r²SCAN gives AlCo4Ga2Mn (P4/mmm) a mean atomic volume of 11.6 Å3/atom.
r2SCAN+D4 predicts that ZnGeI4 (Pm) has a mean atomic volume of 38.2 Å3/atom.
r2SCAN+U predicts that Ac2MnO6Pd (P2_1/c) has a mean atomic volume of 13.1 Å3/atom.
r2SCAN+rVV10 gives C8Na (P2/m) a mean atomic volume of 10.8 Å3/atom.
r²SCAN gives OsP4 (P-1) (no spin) a mean atomic volume of 15.7 Å3/atom.
Experiment gives CaMgSi (Pnma) a volume of 22.93 Å³/atom (296 K, diffraction). PBE gives calcium magnesium silicide (P4/nmm) a mean atomic volume of 23.4 Å3/atom.
r2SCAN+rVV10 gives ordered NaFeSe1.5S0.5 (C2) a mean atomic volume of 24.9 Å3/atom.
In the lab, Ba3NaO9Ru2 (P63/mmc) shows a volume of 14.40 Å³/atom (293 K, diffraction). r²SCAN predicts that hexagonal perovskite Ba3NaO9Ru2 has a mean atomic volume of 14.4 Å3/atom.
r²SCAN predicts that MoNaO6V (Cm) has a mean atomic volume of 12.9 Å3/atom.
r2SCAN+U gives Co2O6Sr3 (C2/m) a mean atomic volume of 13.6 Å3/atom.
PBE gives Ba2Ni3 (P-3m1) a mean atomic volume of 28.3 Å3/atom.
r²SCAN gives NNb4Ni2 (Fd-3m) a mean atomic volume of 13.9 Å3/atom.
r2SCAN+rVV10 predicts that Cs3I9W2 (R3m) has a mean atomic volume of 41.1 Å3/atom.
HSE06 predicts that CsF8LaPb2 (P-3m1) has a mean atomic volume of 19.9 Å3/atom.
r2SCANh gives ordered SiSe0.5S1.5 (Cm) a mean atomic volume of 28.3 Å3/atom.
r²SCAN gives As2Mn (I4/mcm) a mean atomic volume of 17.1 Å3/atom.